compound & space group & system & observed & theory & result \\
\hline
MgZnO2 & Cm & (010) surface, 4.9 Å film & - & HSE06@PBE & IP 7.05 eV \\
silver oxide (AgO) & P21/c & - & volume 13.33 Å³/atom (diffraction) & r2SCAN meta-GGA & volume per atom 13.5 Å³/atom \\